DFT results

[DFT-HSE06] Al3GaP3Sb in Cm: minimum first-shell distance around Ga = 2.430 angstrom, longest Ga–X distance (X = first-shell neighbor) = 2.451 angstrom
[DFT-r2SCAN] intermetallic TaNb2MoCo2 in Fmm2: near-Fermi-level density of states (DOS, window half-width ≈ 0.2 eV) = 0.879 states/eV per atom, direction-averaged Drude plasma frequency = 3.046 eV, orientation-averaged ρλ product = 14.90 10⁻¹⁶ Ω m²
[PET-OMat-S+D3(BJ) (machine-learned potential)] Br2Cl4Rb2Ti in I4/mmm (remark: without LO-TO splitting): highest optical phonon frequency at Γ = 325 1/cm
[MACE-MPA-0+D3(BJ) (machine-learned potential)] Mg2S4SeZn3 in I-4m2 (remark: without LO-TO splitting): highest optical phonon frequency at Γ = 371 1/cm
[WC] CsLiCdO2 in C2/m (remark: doubtful): directionally averaged hole effective mass (harmonic mean) = 1.595 m₀
[DFT (LDA)] palladium lead fluoride PdPbF6 in R-3: volume = 14.2 Å³/atom
[PET-OMAD-S (machine-learned potential)] chalcopyrite silver aluminum telluride: polycrystalline shear modulus in the Voigt-Reuss-Hill approximation = 16.34 GPa, polycrystalline Young's modulus (Hill) = 43.96 GPa, c11 = 62.80 GPa, c12 = 40.75 GPa, c13 = 40.59 GPa, c33 = 58.30 GPa
[rVV10] ordered BBr0.5I2.5 in Pm: average electron effective mass = 1.47 m₀
[DFT-PBEsol] CaZnSi2N4 in I-4: volume = 11.2 Å³/atom
[DFT-r2SCAN] ordered In0.875Al0.125P in F-43m, on the lattice of In7AlAs8: mean NN distance = 2.585 angstrom, mean bond length between the P site and its 4 nearest neighbours = 2.622 angstrom
[DFT-r2SCAN] TaV2 Laves phase in Fd-3m, +0.8% biaxial strain in the (111) plane: lowest ω_opt(Γ) (< 0 if imaginary) = 151.6 1/cm
[r2SCAN+D3(BJ)] orthorhombic mercuric oxide (remark: doubtful: two programs disagree under rev-vdW-DF2): mean NN distance = 2.057 angstrom, cell length b = 5.492 angstrom, c-axis length = 3.535 angstrom, min. NN distance for Hg = 2.057 angstrom [measured: a = 6.612, b = 5.52, c = 3.521 Å (on the paper's own axes)]
[DFT-PBEsol] Pb2HfTiO6 in Imm2, at 8 GPa: longest O–X distance (X = first-shell neighbor) = 2.078 angstrom, ΔV/V0 = -5.949 %
[DFT (LDA)] SeSr3Te2 in P-3m1: average electron effective mass = 0.34 m₀
[DFT-PBEsol] AlGa2O7P in Cm: static k value = 8.8
[DFT-PBEsol] NiAuPb2 in P-3m1, -2.4% biaxial strain in the (10-10) plane: near-Fermi-level density of states (DOS, window half-width ≈ 0.2 eV) = 0.533 states/eV per atom, mean Fermi velocity ⟨vF⟩ = 7.212 10⁵ m/s, average in-plane normal stress (+ tensile, − compressive) = -3.002 GPa